First-principles data

| crystal | symmetry | case | experiment | method | remark | result |
|---|---|---|---|---|---|---|
| Al3As2Sb | P3m1, #156 | - | - | PBE | - | E_form -0.37 eV/atom |
| PdSe | P4_2/m, #84 | -1.2% uniaxial strain along [110] | unstrained PdSe (P42/m): band gap 0.2 eV (thermal gap) | RPBE | - | calculated Eg 0.00 eV |
| TiHf2NbO8 | Cmm2, #35 | - | - | optB88-vdW | - | net spin moment 0.08 μB per atom |
| LiMnS2 | C2/m, #12 | - | - | LDA | not the ground state | net spin moment 0.00 μB per atom |
| Nb2WMoTe8 | Pmm2, #25 | - | - | PBEsol | - | calculated Eg 0.00 eV |
| rutile TiO2 | - | - | a = 4.584, c = 2.953 Å (rutile), density 4.26 g/cm³ (rutile, specific gravity) | r2SCAN | - | a-axis lattice constant 4.597 angstrom; c 2.954 angstrom; density ρ 4.250 g/cm³; mean NN distance 1.948 angstrom |
| Pb2STe | P4/mmm, #123 | - | - | PET-MAD-S 1.6 (machine-learned potential) | - | total energy with respect to the P3m1 structure 10.42 meV per atom |
| GaB5N3P3 | Amm2, #38 | - | - | r2SCAN+rVV10 | - | harmonic mean of the directional hole effective masses 0.229 m₀ |
| Al4Te2SeS | P3m1, #156 | - | - | PET-OMAD-S+D3(BJ) (machine-learned potential) | - | softest optical mode frequency at q = 0 (negative if unstable) 33.62 1/cm |
| GeTi2O6 | C222, #21 | - | - | r2SCAN | - | calculated minimum direct band gap 4.103 eV |
| CdMn2GeO6 | P-3m1, #164 | - | - | PBEsol | - | density ρ 5.846 g/cm³; mean NN distance 1.928 angstrom; a-axis lattice constant 3.302 angstrom; c 11.76 angstrom; average Ge-site bond length (8 nearest neighbors) 2.253 angstrom |
| Fe2CoPdNi4 | Pmmm | - | - | SCAN | - | average DOS within approximately ±0.2 eV of the Fermi level 0.409 states/eV per atom; near-EF spin polarization -34.88 %; largest atomic spin magnetic moment 3.154 μB |
| Bi2Te2S | - | 2D slab, +1.2% uniaxial strain along a shortest lattice vector | - | HSE06 | - | calculated minimum direct band gap 1.699 eV |
| HgCdSe2 | P3m1, #156 | on the lattice of HgZnSe2 | - | LAK | - | calculated minimum direct band gap 0.617 eV |
| CSi3 | R3m, #160 | - | - | PBE | - | average DOS within approximately ±0.2 eV of the Fermi level 0.183 states/eV per atom; mean Fermi speed 6.502 10⁵ m/s |
| Pt2GeSi | P21 | on the lattice of Ni2GeSi | - | PBE | - | average DOS within approximately ±0.2 eV of the Fermi level 0.280 states/eV per atom |
| NiCu3 | R-3m, #166 | - | - | PBE | - | average DOS within approximately ±0.2 eV of the Fermi level 0.508 states/eV per atom; mean Fermi speed 5.546 10⁵ m/s; near-EF spin polarization -9.14 %; largest atomic spin magnetic moment 0.187 μB |
| AgBiCl4 | - | sheet | - | PW91 | - | electron affinity χ 4.68 eV |
| y-Y2Si2O7 | - | - | - | r2SCAN+rVV10 | - | calculated minimum direct band gap 6.040 eV |
| BaSr2Hf3O9 | P-3m1, #164 | - | - | r2SCAN | - | conduction-band effective mass 0.48 m₀ |
| FeO | Fm-3m | - | ordered moment 4.03 μB (for Fe, for the composition Fe₀.₉₉O, at 8 K, by neutron diffraction, on a powder) | PBEsol | - | average DOS within approximately ±0.2 eV of the Fermi level 0.597 states/eV per atom; mean Fermi speed 3.259 10⁵ m/s; near-EF spin polarization -99.37 %; largest atomic spin magnetic moment 3.541 μB |
| cubic LaTiO3 | - | +2.4% biaxial strain in the (001) plane | unstrained LaTiO3 (Pm-3m): volume 12.05 Å³/atom (diffraction) | WC | - | average volume per atom 12.4 Å³/atom |
| SnSi3C4 | P-43m, #215 | +1% biaxial strain in the (111) plane | - | PBEsol | - | a-axis lattice constant 4.549 angstrom; density ρ 4.429 g/cm³; mean NN distance 1.942 angstrom; minimum distance from Si to its nearest neighbors 1.916 angstrom; longest Si–neighbour distance in the first coordination sphere 1.931 angstrom; εzz (z normal to the (111) plane) -0.300 % |
| Be4I5Br3 | P1, #1 | - | - | PBE+D3(BJ) | - | average volume per atom 31.1 Å³/atom |
| WSe2 | - | 2D slab, +2.4% biaxial strain in its plane | - | GFN1-xTB (tight binding) | - | strain-induced change in total energy 14.41 meV per atom; mean normal membrane stress (tension positive) 2.851 N/m |
| MgHfH3 | Cmcm | - | - | SCAN | doubtful: the k-mesh, or the interpolation on it, may be too coarse | average DOS within approximately ±0.2 eV of the Fermi level 0.221 states/eV per atom |
| GeSiC2 | P-6m2, #187 | - | - | PBE0@PBE | - | calculated Eg 2.84 eV |
| MnPb | Pm-3m | - | - | LDA | - | average DOS within approximately ±0.2 eV of the Fermi level 1.357 states/eV per atom; near-EF spin polarization -66.62 %; largest atomic spin magnetic moment 3.595 μB |
| MgInB2C2 | Pmm2, #25 | - | - | PBEsol | - | density ρ 4.399 g/cm³; mean NN distance 1.909 angstrom; a-axis lattice constant 2.649 angstrom; cell parameter along the b axis 5.292 angstrom; c 4.977 angstrom; average In-site bond length (12 nearest neighbors) 2.843 angstrom |
| tetragonal Ruddlesden-Popper Sr3Hf2O7 | - | -2.4% uniaxial strain along [110] | - | PBE | - | a-axis lattice constant 4.101 angstrom; c 21.12 angstrom; density ρ 6.846 g/cm³; mean NN distance 2.190 angstrom; minimum distance from Hf to its nearest neighbors 2.051 angstrom; longest Hf–neighbour distance in the first coordination sphere 2.099 angstrom |
| InTe | P6_3/mmc, #194 | - | - | r2SCAN | doubtful: it includes the strain energy of another functional's geometry | total energy with respect to the C2/m structure -68.25 meV per atom |
| sphalerite (ZnS) | - | +2% biaxial strain in the (001) plane | unstrained ZnS (β, F-43m): band gap 3.6 eV (0 K) | LDA | - | calculated minimum direct band gap 1.963 eV |